Calculated properties

## BiCoHf3 (P2_1/m)
PBEsol results
calculated band gap: 0.0 eV

## SnMgO3 (P4mm), on the lattice of MgTiO3
r2SCAN+rVV10 results
remark: doubtful
hole mass (harmonic mean over directions): 2.099 m_e

## CoPt3 (Pm-3m), -1% uniaxial strain along [001]
PBEsol results
density of states within about 0.2 eV of the Fermi level: 1.365 states/eV per atom
mean Fermi velocity: 3.374 10⁵ m/s
spin polarisation near the Fermi level: -39.81 %
largest spin moment on one atom: 1.899 μB
magnetocrystalline anisotropy (positive for an easy axis): -0.067 meV/atom
magnetocrystalline anisotropy per volume (positive for an easy axis): -0.763 MJ/m³
expt.: Co0.25Pt0.75 (alloy, disordered fcc, Fm-3m): magnetic anisotropy constant 0.25 MJ/m³ (perpendicular anisotropy energy, (111)-textured 200 Å-class film grown at 200 °C on Pt underlayer); unstrained CoPt3 (L1_2 ordered, Pm-3m): ordered moment 1.64 μB (for Co, bulk, chemically ordered, polarized neutron scattering)

## InZnScY (P-43m)
r2SCAN results
density of states within about 0.4 eV of the Fermi level: 0.607 states/eV per atom
energy relative to the F-43m order: -8.288 meV/atom

## OsSb6O12 (R-3), on the lattice of OsBi6O12
optPBE-vdW results
density of states within about 0.4 eV of the Fermi level: 0.337 states/eV per atom

## Cu3Au-type SnPd3, -3% biaxial strain in the (001) plane
PET-OMat-S (machine-learned potential) results
volume: 16 Å³/atom
expt.: unstrained SnPd3 (Pm-3m): volume 15.61 Å³/atom (diffraction)

## PbCa2O4 (I4/mmm), on the lattice of Ca2ZrO4
LDA results
calculated band gap: 1.6 eV
expt.: PbCa2O4 (Pbam): optical gap 2.94 eV (from a Tauc plot, at an unstated temperature, by diffuse reflectance, on a powder)

## Ir2YGeP (I4mm)
r2SCAN results
density of states within about 0.2 eV of the Fermi level: 0.332 states/eV per atom

## SrCo3B (Imma)
PBEsol+SOC results
magnetic moment: 0.7 μB/atom

## Ga3NiMg2 (R-3m)
PBEsol results
volume: 16 Å³/atom

## Ni8PtCo2 (C2/m)
r2SCAN results
density of states within about 0.4 eV of the Fermi level: 1.046 states/eV per atom
spin polarisation near the Fermi level: -72.38 %
largest spin moment on one atom: 1.974 μB

## H8TiAs2F6 (P-3m1)
rev-vdW-DF2 results
formation energy: -1.3 eV/atom

## PtAlCu10 (P-62m)
vdW-DF-cx results
density of states within about 0.4 eV of the Fermi level: 0.360 states/eV per atom

## Hg2GeSe4 (I-42m)
evGW0@r2SCAN results
calculated band gap: 1.5 eV
expt.: Hg2GeSe4 (I-4): band gap 1.17 eV (powder, UV-vis diffuse reflectance)

## Mn4CaBaP4 (Pm)
PBEsol results
remark: doubtful
volume: 17 Å³/atom

## Mg3BN3 (P4/mmm), +0.5% uniaxial strain along [001]
HSE06 results
lattice constant a: 3.074 Å
lattice constant c: 7.899 Å
density: 2.798 g/cm³
mean distance to the nearest neighbour: 1.752 Å
shortest distance from N to its first shell of neighbours: 1.339 Å
longest distance from N to its first shell of neighbours: 2.173 Å
expt.: Mg3BN3 (hexagonal, Mg3BN3(I), low-pressure phase, P63/mmc): density 2.39 g/cm³

## GeS2 (P6_3/mmc)
r2SCAN results
remark: doubtful: it includes the strain energy of another functional's geometry
energy relative to the P3121 structure: 451.9 meV/atom

## TiPbAs2O8 (C2/m), +4.5% biaxial strain in the (010) plane, other dimensions held
MGGAC results
calculated band gap: 3.2 eV

## Pd18Ta2Cd3Zn (I4mm)
r2SCAN results
density of states within about 0.4 eV of the Fermi level: 0.647 states/eV per atom

## Ru4MoHf5 (P4/mmm)
SevenNet-l3i5 (machine-learned potential) results
bulk modulus: 194 GPa

## TiNb2AlC2 (P63/mmc)
HISS results
volume: 13 Å³/atom

## InBa2SbP (P2_1/m), at 2 GPa
r2SCAN results
volume: 34 Å³/atom

## V3NbO10 (P1), at 3 GPa
r2SCAN results
lattice constant a: 5.362 Å
lattice constant b: 5.359 Å
lattice constant c: 6.241 Å
density: 3.939 g/cm³
mean distance to the nearest neighbour: 1.722 Å
shortest distance from V to its first shell of neighbours: 1.601 Å

## Ga6Ti5 (Cmmm)
r2SCAN results
formation energy: -0.5 eV/atom

## Sc3IrZn2 (I4/mmm), I4/mmm order with 56% unlike pairs
LDA results
remark: doubtful: it includes the strain energy of another functional's geometry
energy relative to the P4/mmm order: -20.98 meV/atom

## GaRu2W (P4/mmm)
PBEsol results
density of states within about 0.2 eV of the Fermi level: 0.602 states/eV per atom
mean Fermi velocity: 4.884 10⁵ m/s
shear modulus (Hill average): 114.9 GPa
Young's modulus (Hill average): 303.2 GPa
elastic constant C11: 402.3 GPa
elastic constant C12: 193.7 GPa

## Sc2TiZnN (P4/mmm), -1.5% uniaxial strain along [001]
r2SCAN results
mean transverse strain: 0.321 %

## Co2ScC (P6_222), at 10 GPa
PET-MAD-S 1.6 (machine-learned potential) results
volume: 11 Å³/atom

## C5H10N2Te2 (C2/c)
r2SCANh results
calculated smallest direct gap: 2.125 eV

## Au2K3Br5 (I4/mmm)
HSE06 results
calculated band gap: 1.1 eV

## K2N2Cl (C2/m)
LDA results
density of states within about 0.2 eV of the Fermi level: 0.481 states/eV per atom

## Bi4SrO6Br2 (I4/mmm)
HSE06+D3(BJ) results
bulk modulus: 57 GPa